Within BLYP+U, CaMoO₄ (space group C2/m) is found to have a computed widest gap near the Fermi level of 4.291 eV and a computed gap between filled and empty levels of 4.291 eV. When CaMoO4 (I41/a) is measured, the band gap is 4.76 eV (single crystal, optical absorption edge).

Within GGA-PBEsol, a neutral Te vacancy (site 2 of 3) in MgCd3SeTe3 (space group R3m) (32-atom cell) is found to have a computed widest gap near the Fermi level of 1.002 eV and a computed gap between filled and empty levels of 1.002 eV.

Within HSE, Se substituting for Nb in fergusonite YNbO4 (space group C2/c) (1 in 4) is found to have a computed widest gap near the Fermi level of 2.124 eV, a computed gap between filled and empty levels of 2.124 eV, a net spin moment of the cell of 1 μB and a largest spin moment on one atom of 0.271 μB. In experiments on undoped YNbO4 (monoclinic fergusonite, C2/c), the band gap is 4.56 eV (powder, 300 K, diffuse reflectance).

The F(O) defect (site 5 of 6) in MgZnSnO₄ (space group Cm) (substituted fraction x = 1/16) was studied in HSE (remark: doubtful), where its computed widest gap near the Fermi level equals 1.158 eV.

The neutral v(F) defect (3-fold site) in ScNiF₅ (space group C2/c) (28-site supercell) was studied in HSE03 (remark: not the ground state), where its computed widest gap near the Fermi level equals 2.730 eV, its computed gap between filled and empty levels equals 2.730 eV, its net spin moment of the cell equals 7 μB and its largest spin moment on one atom equals 1.803 μB.

P substituting for O (next to 1 Hf and 2 Ti) in HfTi2GeO8 (space group Immm) (1 in 32) was studied in HSE, where its computed widest gap near the Fermi level equals 1.927 eV, its computed gap between filled and empty levels equals 1.927 eV, its net spin moment of the cell equals 1 μB and its largest spin moment on one atom equals 0.503 μB.

Within BLYP, the Pb(Zr) defect in SnZrS₃ (space group Pnma) (substituted fraction x = 1/8) is found to have a computed widest gap near the Fermi level of 0.477 eV and a computed gap between filled and empty levels of 0.113 eV. In experiments on undoped SnZrS3 (Pnma), the band gap is 1.21 eV (powder, optical measurement).

Within HSE, the neutral As(Al) defect in AlB₂As₃ (space group P3m1) (54-site supercell) is found to have a computed widest gap near the Fermi level of 0.562 eV and a computed gap between filled and empty levels of 0.562 eV.

Ge₄STe₃ (space group Cm) was studied in mTASK, where its computed widest gap near the Fermi level equals 0.523 eV and its computed gap between filled and empty levels equals 0.523 eV.

Within HLE16, the Al(B) defect in NaBH₄ (space group P4₂/nmc) (substituted fraction x = 1/8) is found to have a computed widest gap near the Fermi level of 7.585 eV and a computed gap between filled and empty levels of 7.585 eV.

MgLa₂SnO₆ (space group R3̄) was studied in HSE, where its computed widest gap near the Fermi level equals 5.980 eV and its computed gap between filled and empty levels equals 5.980 eV.

Within HSE, the neutral v(N) defect (site 4 of 7) in Sc₄In₂AlN₇ (space group Imm2) (28-site supercell) is found to have a computed widest gap near the Fermi level of 1.759 eV and a computed gap between filled and empty levels of 0.000 eV.

Within DFT-LDA, the neutral v(Cd) defect (site 1 of 3) in Cd₅Se₃Te₂ (space group I4̄m2) (30-site supercell) is found to have a computed widest gap near the Fermi level of 0.606 eV and a computed gap between filled and empty levels of 0.606 eV. In experiments on CdSe0.6Te0.4 (hexagonal, P63mc), the band gap is 1.55 eV (film, optical absorption).

Within HSE, Sb substituting for S in Al2SSe2 (space group I41md) (1 in 6) (remark: doubtful) is found to have a computed widest gap near the Fermi level of 1.490 eV.

Within HSE, the neutral Seᵢ defect in Cd₃Hg₃SeTe₅ (space group P3m1) (36-site supercell) is found to have a computed widest gap near the Fermi level of 0.932 eV and a computed gap between filled and empty levels of 0.932 eV.

The Se(O) defect (site 1 of 4) in CaGa₄O₇ (space group C2/c) (substituted fraction x = 1/14) was studied in DD-r2SCANH, where its computed widest gap near the Fermi level equals 4.169 eV and its computed gap between filled and empty levels equals 4.169 eV.